DFT results

Formula & Symmetry & Case & Method & Remark & Result & observed \\
\hline
Al$_{2}$PSb & R3m, no. 160 & - & DFT (PBEsol) & - & lattice constant a 4.105 Å; lattice constant c 20.24 Å & - \\
SnSi4C5 & R3m & N substituting for C (site 3 of 5), 6.67% N & DFT (PBE) & - & lattice constant a 3.193 Å; lattice constant c 39.27 Å; mean distance from the doped site to its 4 nearest neighbours 1.960 Å; change in volume per atom -0.433 % & - \\
Pt3Se5S & R3 & sheet, 1 layer & DFT-LDA & doubtful: it includes the strain energy of another functional's geometry & formation energy -0.34 eV per atom & - \\
chalcopyrite ZnSnP2 & I-42d & (110) surface, 7.9 Å film & HSE06@PBE & - & computed band gap 1.32 eV & ZnSnP2 (chalcopyrite, I-42d): band gap = 1.45 eV (300 K, direct, undoped) \\
Ir$_{2}$TiWO$_{8}$ & Immm, no. 71 & neutral O vacancy (next to 2 Ir and 1 Ti), 24-atom cell & r2SCAN meta-GGA & - & mean outward shift of the defect site's first shell of neighbours -0.047 Å; largest shift of a host atom 0.107 Å & - \\
2H-barium manganese trioxide & P6$_{3}$/mmc, no. 194 & (11$\bar{2}$0) surface, 11.5 Å film & DFT (PBE) & not the ground state & magnetic moment 0.59 μB per atom & - \\
Ge$_{2}$SSe & R3m, no. 160 & neutral S vacancy, 28-atom cell, from the pure elements & DFT (PBE) & doubtful: it includes the strain energy of another functional's geometry & formation energy 1.92 eV & - \\
PbGeSi$_{14}$ & P$\bar{4}$2m, no. 111 & Al substitutional on Si (site 5 of 5), 1 in 28 & DFT (PBE) & doubtful & net spin moment of the cell 0.245 μB; largest spin moment on one atom 0.015 μB & - \\
Bi$_{2}$Te$_{3}$ (dibismuth tritelluride) & R$\bar{3}$m, no. 166 & neutral interstitial Li atom, under +1% of biaxial strain in the (0001) plane, 35-atom cell & PBE+D3(BJ) & - & largest shift of a host atom 0.198 Å & - \\
NbTaO$_{5}$ & Pmm2, no. 25 & - & DFT (PBE) & - & computed widest gap near the Fermi level 2.039 eV; computed gap between filled and empty levels 2.039 eV & - \\
Rh3Si2 & P-3m1 & Fe substituting for Rh (12-fold site), 1 in 18 & PET-OMat-S (machine-learned potential) & - & substitution energy 1.23 eV & - \\
MoWSe$_{4}$ & Pm, no. 6 & two-dimensional structure, 4 layers & HSE06@PBE & - & computed band gap 1.39 eV & Mo0.5W0.5Se2 (monolayer, P63/mmc): optical gap = 1.57 eV (monolayer, 300 K, photoluminescence) \\
ZnSnN2 & P-6m2 & (11-20) surface, 7.4 Å film & DFT (PBE) & - & density of states within about 0.2 eV of the Fermi level 0.271 states/eV per atom & - \\
SnPbLa$_{6}$ & P4/mmm, no. 123 & Ca substitutional on La (next to 8 La, 2 Pb and 2 Sn), 4.17% Ca & DFT (PBE) & - & lattice constant a 5.079 Å; lattice constant c 10.12 Å; mean distance from the doped site to its 12 nearest neighbours 3.591 Å; change in volume per atom -0.118 % & - \\
wurtzite GaAs & P63mc & (11-20) surface, 10.2 Å film & RPBE & - & ionization energy 4.94 eV & GaAs (F-43m): ionisation energy = 5.4 eV (clean surface prepared in UHV, approximate) \\
ZnMg$_{3}$F$_{8}$ & Immm, no. 71 & - & DFT (PBEsol) & - & volume 11.1 Å³ per atom & - \\
rock-salt lanthanum monoantimonide & - & - & DFT-LDA & - & density of states within about 0.4 eV of the Fermi level 0.173 states/eV per atom & - \\
alpha-MgCl2 & R-3m & sheet, 4 layers & DFT-LDA & - & computed smallest direct gap 5.383 eV & bulk MgCl2 (R-3m): band gap = 7.5 eV (estimated from Cl K X-ray emission and absorption spectra) \\
2H-NbLiS$_{2}$ & P6$_{3}$/mmc, no. 194 & (11$\bar{2}$0) surface, 8.3 Å film & DFT (PBEsol) & - & surface energy 1.74 J/m² & - \\
GeSi$_{3}$ & P2/m, no. 10 & - & DFT (PBE) & - & computed band gap 0.33 eV & - \\
SnGeO$_{4}$ & - & (001)-oriented film, about 8 Å thick ({101} on the underlying tetragonal axes) & HSE06 hybrid DFT & - & computed smallest direct gap 2.538 eV & - \\
AlGaSb$_{2}$ & Pmc2$_{1}$, no. 26 & (010) surface, 22.5 Å film & DFT (PBEsol) & - & electron affinity 4.09 eV & - \\
Sb2Te3 & Pnma & sheet, 2 layers & HSE06@PBE & - & computed band gap 0.84 eV & bulk Sb2Te3 (layered quintuple-layer structure, R-3m): band gap = 0.2 eV (scanning tunneling spectroscopy) \\
Zn$_{5}$Mg$_{3}$S$_{8}$ & Pm, no. 6 & neutral Mg vacancy (site 3 of 3), 32-atom cell & DFT (PBEsol) & doubtful: the moment doesn't fit the electron count, so bands are partly filled on this k-mesh & net spin moment of the cell 1.013 μB; largest spin moment on one atom 0.229 μB & - \\